DFT results

LaThMg4 (F-43m, no. 216) / DFT-r2SCAN / volume 27 Å³/atom
Dy3Cu4Ge4 (Immm, no. 71) / DFT-r2SCAN / volume 17 Å³/atom; vs lab value: volume 17.48 Å³/atom (diffraction)
CsLiY2O4 (P2/m, no. 10) / DFT-r2SCAN / volume 16 Å³/atom
ThPoO4 (P4/mmm) / DFT-r2SCAN / volume 14 Å³/atom
ScAg2Al (Fm-3m) / DFT-PBE / volume 18 Å³/atom; vs lab value: volume 17.68 Å³/atom (diffraction)
ilmenite-type NaMgCl3 / r2SCAN+rVV10 / volume 22 Å³/atom
Na3O(NO2) (P-421m) / DFT-r2SCAN / volume 13 Å³/atom
RaPtSi (P213, no. 198) / DFT-r2SCAN / volume 26 Å³/atom
Sb3TeI7 (P3m1, no. 156) / r2SCAN+D4 / volume 40 Å³/atom
DyH2 (Fm-3m) / DFT-r2SCAN / volume 12 Å³/atom; vs lab value: volume 11.72 Å³/atom (diffraction)
CdGeO3 ilmenite / r2SCAN+rVV10 / volume 11 Å³/atom; vs lab value: CdGeO3 (C2/c): volume 12.98 Å³/atom (diffraction)
CaLa4N4H (I4/m, no. 87) / r2SCAN+rVV10 / volume 18 Å³/atom
PtB (P63/mmc) / DFT-r2SCAN / volume 11 Å³/atom; vs lab value: volume 9.91 Å³/atom (diffraction)
YFeC2 (Amm2, no. 38) / DFT-r2SCAN / volume 12 Å³/atom
ThIrP (I41md, no. 109) / DFT-r2SCAN / volume 20 Å³/atom
Cd3TeO6 (R-3, no. 148) / DFT-r2SCAN / volume 14 Å³/atom
PuNi (Cmcm) / DFT-r2SCAN / volume 20 Å³/atom
Co (Fm-3m), no spin / DFT-r2SCAN / volume 10 Å³/atom; vs lab value: Co (Fm-3m): volume 11.17 Å³/atom (diffraction)
WO3 (P6mm, no. 183) / DFT-r2SCAN / volume 15 Å³/atom; vs lab value: WO3 (P21/c): volume 13.22 Å³/atom (diffraction)
Re2C (P63/mmc, no. 194) / DFT-r2SCAN / volume 12 Å³/atom
Ba5Pd4As4 (I-4m2, no. 119) / DFT-PBEsol / volume 27 Å³/atom
Ti2Ge2SbSe (P4/nmm, no. 129) / DFT-r2SCAN / volume 18 Å³/atom
La2O2Se (P-3m1, no. 164) / DFT-r2SCAN / volume 21 Å³/atom; vs lab value: volume 20.44 Å³/atom (diffraction)
Ni5B2 (C2/c, no. 15) / DFT-r2SCAN / volume 9 Å³/atom
In(SeO4)(OH) (P-1, no. 2) / DFT-r2SCAN / volume 13 Å³/atom
Ta2VB6 (P6/mmm, no. 191) / DFT-r2SCAN / volume 9 Å³/atom
AgXeI (P4/nmm) / r2SCAN+D4 / volume 42 Å³/atom
MgCuAu4Zn4 (R-3m) / DFT-r2SCAN / volume 15 Å³/atom
YCuSe2 (P3m1, no. 156) / DFT-r2SCAN / volume 23 Å³/atom
hcp Zn / DFT-r2SCAN / volume 14 Å³/atom; vs lab value: volume 15.21 Å³/atom (diffraction)
Li3Pd2H2 (I4/mmm) / DFT-r2SCAN / volume 10 Å³/atom
CdCl2 (Pnnm, no. 58) / r2SCAN+D4 / volume 25 Å³/atom; vs lab value: CdCl2 (R-3m): volume 24.94 Å³/atom (diffraction)